Ba2Cd(HPO4)2(H2PO4)2 (P21/c): theory against experiment

Volume: calculated: DFT-r2SCAN 11.59 Å³/atom | lab: 11.49 Å³/atom (diffraction)